With HSE06@PBE, we obtain for the (001) surface of diamond cubic Si (Fd-3m) (10.9 Å film, hydrogen-capped) a calculated VBM–CBM gap of 1.8 eV. Measurements on bulk Si (adamantine, Fd-3m) find a band gap of 1.12 eV (300 K). Calculations on YSc2AlN4 (Pmm2) with HSEsol yield a calculated VBM–CBM gap of 1.3 eV. Calculations on galena (lead(II) sulfide) with MS2 yield a calculated VBM–CBM gap of 0.3 eV. When PbS (Fm-3m) is measured, the band gap is 0.4 eV (bulk). With RPBE, we obtain for monoclinic TiTaVSi6 (P2) a calculated VBM–CBM gap of 0.0 eV. Calculations on a two-dimensional (2D) nanosheet of alpha-germanium monoselenide (Pnma) (1 layer) with DFT (r2SCAN) yield a calculated VBM–CBM gap of 1.3 eV. Experiment gives GeSe (Pnma) a band gap of 1.26 eV (nanostructure, 4 layers, diffuse reflectance). Calculations on rhombohedral LAO with DFT-PBE yield a calculated VBM–CBM gap of 4.1 eV. Experimentally, it has a band gap of 5.6 eV (perovskite). Calculations on monoclinic InGa2ScO6 (Cm) with DFT-PBEsol yield a calculated VBM–CBM gap of 1.9 eV. With HSE06@PBE, we obtain for a (110) slab of cubic ZnTe (zinc telluride) (F-43m) (6.6 Å film) a calculated VBM–CBM gap of 2.4 eV. As measured, bulk ZnTe (F-43m) has a band gap of 2.39 eV (2 K).